{"formula": "Hf2ZrVN4", "sg": "Pmmm, No. 47", "case": "in the Hf2ZrTiN4 lattice", "xc": "r2SCAN", "net magnetic moment μ [μB/atom]": 0.27}
{"formula": "Ca2Ag2SeTeF2", "sg": "P4mm, No. 99", "case": "in the Sr2Ag2SeTeF2 lattice", "xc": "HSE06", "average nearest-neighbor distance [Å]": 2.650, "avg. NN distance at the Ca site (4 neighbors) [Å]": 2.451}
{"formula": "SrCaBi2B2S8", "sg": "Cm, No. 8", "xc": "PBEsol", "mean high-frequency relative permittivity": 7.298, "direction-averaged n(0)": 2.701}
{"formula": "ZrNbB4", "sg": "Pmma", "case": "2 + 2 superlattice", "xc": "SCAN", "D(E) averaged from about 0.4 eV below to about 0.4 eV above EF [states/eV per atom]": 0.259}
{"formula": "monoclinic nitrogen dioxide", "case": "P = 2 GPa", "xc": "PBEsol+D3", "volume [Å³ per atom]": 10.9, "observed": "NO2 (P21/c) at ambient pressure: volume = 13.54 Å³/atom (228 K, diffraction)"}
{"formula": "HfZrIn", "sg": "P4/nmm, No. 129", "xc": "PBEsol", "D(E) averaged from about 0.2 eV below to about 0.2 eV above EF [states/eV per atom]": 0.917}
{"formula": "C3BrN", "sg": "P21/m", "xc": "PBEsol+D3", "effective mass of electrons [mₑ]": 0.78}
{"formula": "Hf4AlPb", "sg": "I422, No. 97", "xc": "r²SCAN+SOC", "volume [Å³ per atom]": 21.4}
{"formula": "ordered Mg0.25Cd0.75O", "sg": "P-43m, No. 215", "xc": "GAM", "formation energy per atom [eV per atom]": -1.24}
{"formula": "Ti3MoAl2", "sg": "P-3m1, No. 164", "xc": "r²SCAN+SOC", "D(E) averaged from about 0.2 eV below to about 0.2 eV above EF [states/eV per atom]": 0.396}
{"formula": "Sn2Hg4Se5Te", "sg": "P3m1, No. 156", "xc": "r2SCAN", "remark": "without LO-TO splitting", "highest-frequency Γ mode without LO–TO splitting [cm-1]": 177}
{"formula": "Hg2Zn2STe3", "sg": "Pm", "case": "at 2 GPa", "xc": "HSE06", "theoretical energy gap [eV]": 0.38}
{"formula": "CaTiPd2", "sg": "P4/mmm, No. 123", "case": "in the CaTiNi2 lattice", "xc": "MS2", "D(E) averaged from about 0.2 eV below to about 0.2 eV above EF [states/eV per atom]": 0.743}
{"formula": "W3Mo3Al2", "sg": "Pmm2", "xc": "PBEsol", "formation energy per atom [eV per atom]": -0.16}
{"formula": "CuZn2Si", "sg": "Pmm2, No. 25", "case": "in the CuZn2Al lattice", "xc": "r2SCAN", "average nearest-neighbor distance [Å]": 2.632, "avg. NN distance at the Si site (12 neighbors) [Å]": 2.679}
{"formula": "TaPd5", "sg": "Cmmm", "case": "+1.6% biaxial strain in the (010) plane", "xc": "r2SCAN", "length of lattice vector a [Å]": 4.015, "unit-cell parameter b [Å]": 11.40, "length of lattice vector c [Å]": 4.025, "crystal density [g/cc]": 12.85, "average nearest-neighbor distance [Å]": 2.719, "distance from tantalum to the closest atom in its first coordination shell [Å]": 2.707}